First-principles data

Q: What does GGA-PBEsol give for TiCr2Ta3C6 (space group P3, No. 143)?
A: The mean density of states in a window of roughly ±0.4 eV centred on E_F is 0.498 states/eV per atom.

Task: estimate the GGA-PBEsol result for SrHfCu8Ge2 (space group Cmmm) (-1.6% biaxial strain in the (010) plane).
Answer: longest Sr–X distance (X = first-shell neighbor) 2.894 angstrom and strain along the (010) plane normal 1.385 %

Q: What does GGA-PBEsol give for Mn2FePtNi4 (space group Pmm2, No. 25)?
A: The magnetic moment per atom is 1.24 μB per atom.

Q: What does GGA-PBEsol give for Pd4Au3Ag2Sn3 (space group P-3m1, No. 164) (-1.2% biaxial strain in the (11-20) plane)?
A: The mean atomic volume is 17.0 Å^3/atom.

Q: What does GGA-PBEsol give for InAlAs2 (space group P4/mmm, No. 123)?
A: The E_form is -0.09 eV per atom.

Task: estimate the GW (G₀W₀@PBEsol) result for vacancy-ordered double perovskite Cs2SnCl6 (space group Fm-3m, No. 225).
Answer: calculated band gap 5.23 eV
As measured, Cs2SnCl6 (Fm-3m) has an optical gap of 4.89 eV (powder, diffuse reflectance).

Q: What does GGA-PBE give for Au2PbBi2 (space group Cmcm) (on the lattice of Au2PbSb2)?
A: The mean nearest-neighbour distance is 2.750 angstrom and the avg. NN distance at the Bi site (4 neighbors) is 2.991 angstrom.

Q: What does PET-OMat-S (machine-learned potential) give for Zr3C2N (space group P-31m, No. 162)?
A: The E_form is -1.08 eV per atom.

Task: estimate the revPBE+D3(BJ) result for a sheet of CdBr2 (on the lattice of CdCl2).
Answer: electron affinity (EA) 3.45 eV

Q: What does LDA give for cubic antiperovskite Ca3NSb?
A: The mean atomic volume is 21.5 Å^3/atom.
As measured, Ca3NSb (Pm-3m) has a volume of 22.87 Å³/atom (diffraction).

Q: What does GGA-PBE give for In2Ga3Al3N8 (space group Pm)?
A: The shortest In nearest-neighbour distance is 2.085 angstrom and the longest In–X distance (X = first-shell neighbor) is 2.207 angstrom.

Task: estimate the PBE+U result for H2TaNbO6 (space group R3, No. 146).
Answer: hole effective mass m_h* harmonically averaged over directions 1.041 m₀

Task: estimate the LDA result for ZnHgTe2 (space group R3m, No. 160) (-2% biaxial strain in the (0001) plane).
Answer: lowest zone-center optical phonon frequency (negative if imaginary) 25.62 cm⁻¹

Task: estimate the AM05 result for TaWTiN3 (space group P-62m, No. 189).
Answer: mean density of states in a window of roughly ±0.4 eV centred on E_F 0.155 states/eV per atom

Q: What does GGA-PBEsol give for AgTaO3 (space group R-3c, No. 167)?
A: The bulk modulus B_0 is 197 GPa.

Task: estimate the MACE-MPA-0 (machine-learned potential) result for Ni3Au (space group Pm-3m, No. 221).
Answer: longitudinal sound velocity v_l (polycrystalline) 4.738 km s⁻¹, isotropic aggregate V_S 2.490 km s⁻¹ and Debye temperature from elastic constants 355.6 K

Task: estimate the GGA-PBEsol result for TaSi4C5 (space group R3m).
Answer: E_form -0.08 eV per atom

Task: estimate the GGA-PBEsol result for TaWAl10 (space group P312, No. 149).
Answer: E_form -0.17 eV per atom

Task: estimate the SevenNet-0 (machine-learned potential) result for NaCo5O3F5 (space group Cm, No. 8) (-3% uniaxial strain along [010]) (remark: not the ground state).
Answer: mean atomic volume 12.0 Å^3/atom

Task: estimate the PET-MAD-S 1.6 (machine-learned potential) result for PbHgTe2 (space group P3m1, No. 156).
Answer: lowest zone-center optical phonon frequency (negative if imaginary) 12.36 cm⁻¹

Task: estimate the r²SCAN result for WC-type TaC (space group P-6m2).
Answer: mean density of states in a window of roughly ±0.2 eV centred on E_F 0.784 states/eV per atom and average Fermi velocity 3.813 10⁵ m/s

Task: estimate the rev-vdW-DF2 result for NbSn4S8Se2 (space group P3m1, No. 156).
Answer: ρ_calc 4.759 g/cc, mean nearest-neighbour distance 2.592 angstrom, lattice parameter along the a axis 3.657 angstrom, cell parameter along the c axis 29.59 angstrom and avg. NN distance at the Nb site (6 neighbors) 2.541 angstrom

Task: estimate the PET-MAD-S 1.6+D3(BJ) (machine-learned potential) result for SnSi6C7 (space group R3m, No. 160).
Answer: mean atomic volume 11.0 Å^3/atom

Q: What does r²SCAN give for KMnTa2O7 (space group Pmc2_1, No. 26)?
A: The magnetic moment per atom is 0.36 μB per atom.

Task: estimate the GGA-PBE result for ErHoCoAl5 (space group R3m, No. 160).
Answer: E_form -0.34 eV per atom

Task: estimate the r²SCAN result for AuCuIn2Sn4 (space group P-3m1) (-2.4% biaxial strain in the (10-10) plane, other dimensions held).
Answer: mean density of states in a window of roughly ±0.2 eV centred on E_F 0.338 states/eV per atom, ΔE vs. the undeformed cell 11.31 meV atom⁻¹ and average in-plane stress (tensile positive) -3.067 GPa

Q: What does GGA-PBE give for In2S3 (space group R-3c)?
A: The lattice parameter along the a axis is 6.663 angstrom, the cell parameter along the c axis is 17.89 angstrom, the ρ_calc is 4.721 g/cc, the mean nearest-neighbour distance is 2.593 angstrom, the shortest S nearest-neighbour distance is 2.593 angstrom and the longest S–X distance (X = first-shell neighbor) is 2.735 angstrom.
In the lab, In2S3 (R-3c) shows a = 6.561, c = 17.57 Å (diffraction). In the lab, In2S3 (β, I41/amd) shows a density of 4.63 g/cm³ (300 K).

Task: estimate the r²SCAN result for CuPt-type Ga2AsSb (-0.75% biaxial strain in the (0001) plane).
Answer: mean atomic volume 25.5 Å^3/atom

Task: estimate the r²SCAN result for IrPt3Si4 (space group Pm, No. 6) (+2.4% biaxial strain in the (010) plane, other dimensions held).
Answer: calculated band gap 0.00 eV

Task: estimate the LDA result for VSn4S9Se (space group P3m1, No. 156).
Answer: calculated band gap 0.00 eV

Q: What does HSE06@PBE give for Ga8SeS7 (space group P3m1, No. 156) (at 0.5 GPa)?
A: The calculated min. direct gap is 2.377 eV.

Task: estimate the HSE result for GeC (space group P63/mmc).
Answer: calculated min. direct gap 1.961 eV